Computed values

When antifluorite K2O (space group Fm-3m, no. 225) (-1.6% uniaxial strain along [111]) is calculated with PET-OMAD-S (machine-learned potential), the volume is 21.1 Å³/atom. As measured, unstrained K2O (Fm-3m) has a volume of 22.22 Å³/atom (diffraction).
When BaCuF4 (space group Cmc21, no. 36) (-2% uniaxial strain along [100]) is calculated with PET-OMat-S (machine-learned potential), the volume is 15.2 Å³/atom. Experimentally, unstrained BaCuF4 (Cmc21) has a volume of 14.46 Å³/atom (diffraction).
When 8H-SiC is calculated with GFN1-xTB (tight binding), the volume is 11.3 Å³/atom. Experiment gives SiC (P63mc) a volume of 10.34 Å³/atom (8-layer polytype, diffraction).
When Fe2CoPd3Ni2 (space group Pmmm, no. 47) (+1.5% biaxial strain in the (100) plane) is calculated with MACE-MPA-0 (machine-learned potential), the volume is 13.2 Å³/atom.
When Nb6CoCu (space group Pm-3, no. 200) is calculated with DFT (LDA), the volume is 15.6 Å³/atom.
We ran DFT-PBE on LaScGa2O6 (space group P4/mmm) and found that its volume is 11.4 Å³/atom.
We ran DFT-PBE on fcc Au and found that its volume is 18.2 Å³/atom. In experiments on Au (Fm-3m), the volume is 16.96 Å³/atom (diffraction).
We ran DFT-PBEsol on LiAgS2 (space group Pnnm) (-0.75% uniaxial strain along [001]) and found that its volume is 17.9 Å³/atom.
We ran PET-MAD-S 1.6 (machine-learned potential) on InAlAsSb (space group Pmm2, no. 25) (-0.5% biaxial strain in the (001) plane) and found that its volume is 28.6 Å³/atom.
When InBPSb (space group Pmm2, no. 25) is calculated with DFT-PBE, the volume is 22.4 Å³/atom.
We ran DFT-PBEsol on B1 ScN and found that its volume is 11.1 Å³/atom. Experiment gives it a volume of 10.94 Å³/atom (diffraction).
When CdBe3SSe3 (space group R3m, no. 160) is calculated with DFT-PBE, the volume is 19.4 Å³/atom.
When Gd3Ag2Cd6 (space group Im-3m, no. 229) is calculated with PBE+U, the volume is 24.2 Å³/atom.
When Al2PAs (space group Pmn21, no. 31) is calculated with DFT-PBE, the volume is 22.2 Å³/atom.
We ran vdW-DF-C09 on PdAuSn8 (space group C222) and found that its volume is 24.8 Å³/atom.
We ran DFT-PBEsol on TiSiN2O (space group Cc) (+0.5% uniaxial strain along [001]) and found that its volume is 14.1 Å³/atom.